Simulation summary

Compound; Space group; System; experiment; Theory; Remark; Calculated least direct gap [eV]
La2Ti2O7; P21; on the r2SCAN structure; band gap = 3.8 eV (monoclinic perovskite); r2SCANh; -; 4.21
jalpaite Ag3CuS2; -; at the r²SCAN equilibrium geometry; band gap = 1.05 eV (room-temperature tetragonal, powder, 300 K, diffuse reflectance); DD-r2SCANH with spin-orbit coupling; -; 1.01
Dy4GaSbS9; Aea2; -; band gap = 2.58 eV (orthorhombic); vdW-DF3-opt2; 4f levels left out; 2.18
LiOH (lithium hydroxide); P4/nmm; -; -; B3LYP; -; 5.98
TeI4 (tellurium tetraiodide); I4_1/amd; -; -; r2SCAN+rVV10, corrected for spin-orbit coupling; -; 1.51
Sr2Si5N8; Pmn2_1; -; optical gap = 4.4 eV (approximate, reflection spectrum); B3LYP; -; 4.89
filled skutterudite CeRu4P12; -; -; optical gap = 0.2 eV (filled skutterudite, optical); MS2; -; 0.39
M'-yttrium tantalate; -; -; YTaO4 (C2/c): band gap = 5.0 eV (transmittance); r2SCAN0; -; 7.32